Simulation summary

Compound; Symmetry; Case; Method; Result; experiment
La4Ru2Cl; R-3m; -; r2SCAN+rVV10; magnetic moment 0.00 μB per atom; -
Ta6Nb4O7; I4/mmm; -; DFT (r2SCAN); volume 13.3 Å³ per atom; -
Fe3Co2Al; P-3m1; -; DFT (r2SCAN); computed band gap 0.00 eV; -
Ti3C2Se; P63/mmc; -; DFT (r2SCAN); bulk modulus 195 GPa; -
Zn2AlPSe2; Cmc21; -; r2SCAN+rVV10; magnetic moment 0.00 μB per atom; -
LiMg6B2; P-6m2; -; DFT-PBEsol; "shear modulus 31 GPa; Young's modulus 77 GPa"; -
ZnSc8Hf6N15; C2/m; (10-2) slab; DFT (r2SCAN); work function 2.04 eV; -
W2Re2Al3; I4/mmm; (001) slab; DFT (r2SCAN); surface energy 1.67 J/m²; -
DyGaSn; Cmcm; (111) slab; DFT (r2SCAN); work function 3.84 eV; -
Sn(PF6)2; Fd-3m; -; HSE06+D3; "density 2.68 g/cm³; energy above competing phases 66 meV/atom"; -
PaTe3; P21/m; -; vdW-DF3-opt2; formation energy -0.74 eV per atom; -
Sr2ScGaO5; Ima2; -; DD-RSH-CAM with spin-orbit coupling; computed band gap 6.00 eV; -
Si2O3; P-62c; -; DFT (r2SCAN); volume 15.4 Å³ per atom; -
ZnSe (zinc monoselenide); Fm-3m; -; DFT (r2SCAN); "contrast of the reflectance between polarisations at 633 nm 0 points; mean ε2 of the transitions between bands from 800 to 2500 nm 0.0; mean absorption of a small sphere in water from 700 to 1350 nm 0.3 μm² per μm³; mean absorption of a small sphere in water from 400 to 700 nm 2.3 μm² per μm³"; -
Ni5O4S; P63/mmc; -; DFT (r2SCAN); "largest atomic moment 1.58 μB; magnetisation 0.00 T; lead of parallel spins over the best other order -220 meV per magnetic atom"; -
Ba2TiO4; P21/c; temperature: 300; hybrid DFT (HSE06); lattice thermal conductivity along c at 300 K by the Boltzmann equation in HSE06 0.93 W/(m K); -
AlB2-type zirconium boride; P6/mmm; -; DFT (r2SCAN); resistivity at 300 K of a square wire 8 nm wide in r2SCAN 29.1 μΩ cm; -
wolframite-type indium orthotantalate; -; -; hybrid DFT (HSE06); "computed least direct gap 5.50 eV; computed band gap with spin-orbit coupling 5.32 eV"; -
Zr5O2; C2/c; -; DFT (r2SCAN); "density 6.77 g/cm³; energy above competing phases 6 meV/atom; cohesive energy 6.58 eV/atom; states at Fermi level 0.34 per eV per atom"; -
Nb3Cu; P4/nmm; (110) slab; DFT (r2SCAN); surface energy 2.16 J/m²; -
NbO2 (niobium(IV) oxide); Pbcn; -; r2SCAN+rVV10; volume 11.7 Å³ per atom; NbO2 (I41/a): volume = 11.72 Å³/atom (diffraction)
VFe4CoSi2; R3m; -; DFT (r2SCAN); formation energy -0.33 eV per atom; -
Mg13Se7S6; P63; -; hybrid DFT (HSE06); computed least direct gap 3.96 eV; -
Cs2CuNbTe4; Fddd; temperature: 300; DFT (r2SCAN); "lattice thermal conductivity in its best direction at 300 K by the Boltzmann equation in r2SCAN 0.75 W/(m K); mean lattice thermal conductivity with one isotope of each element at 300 K by the Boltzmann equation in r2SCAN 0.41 W/(m K); share of the heat-carrying phonons' scattering that is by four-phonon collisions at 300 K by the Boltzmann equation in r2SCAN 17.0 %; free path beyond which half of the heat is carried at 300 K by the Boltzmann equation in r2SCAN 7.4 nm; lattice thermal conductivity along a at 300 K by the Boltzmann equation in r2SCAN 0.75 W/(m K); lattice thermal conductivity along b at 300 K by the Boltzmann equation in r2SCAN 0.30 W/(m K)"; -
Magnéli phase Ti5O9; -; -; r2SCANh; formation energy -3.32 eV per atom; formation enthalpy = -4319.5 kJ/mol (298 K)
BaGa2Si4; Cmc21; -; DFT (r2SCAN); bulk modulus 72 GPa; -
Au3InO6; C2/m; -; AMSET without the carriers' screening of phonons (r2SCAN's bands fitted to HSE06's, with spin-orbit coupling); "mobility of electrons at 900 K by AMSET 5 cm²/(V s); peak power factor with electrons at 900 K by AMSET 8.5 μW/(cm K²); Seebeck coefficient with 10¹⁹ electrons per cm³ at 900 K by AMSET -481 μV/K; peak figure of merit with electrons at 900 K for an assumed lattice 0.55; mobility of electrons at 900 K by AMSET along the second-best axis 7 cm²/(V s); rate at which polar phonons scatter electrons in the pure crystal at 900 K 379.4 per ps"; -
Be2B2O5; P21; temperature: 300; Boltzmann equation in r2SCAN; "mean lattice thermal conductivity in r2SCAN at 300 K 74.3 W/(m K); lattice thermal conductivity in its worst direction at 300 K by the Boltzmann equation in r2SCAN 60.41 W/(m K); ratio of the best direction's lattice thermal conductivity to the worst's at 300 K by the Boltzmann equation in r2SCAN 1.62; mean width of the phonons, as a share of their frequency, at 300 K by the Boltzmann equation in r2SCAN 0.31 %; share of the lattice thermal conductivity that is tunnelling between modes at 300 K by the Boltzmann equation in r2SCAN 0.39 %"; -
CsGeSbS4; P21; -; r2SCAN+rVV10; magnetic moment 0.00 μB per atom; -
Tl3PbZrTe4I; C2/c; -; r2SCAN+rVV10; volume 34.9 Å³ per atom; -
LaTe2S; Cmcm; -; r2SCAN+rVV10; "density 5.57 g/cm³; energy above competing phases 177 meV/atom; cohesive energy 4.40 eV/atom; states at Fermi level 0.50 per eV per atom"; -
La5Rh3; I-4; -; DFT (r2SCAN); "density 7.31 g/cm³; energy above competing phases -12 meV/atom; cohesive energy 5.18 eV/atom; states at Fermi level 0.65 per eV per atom"; -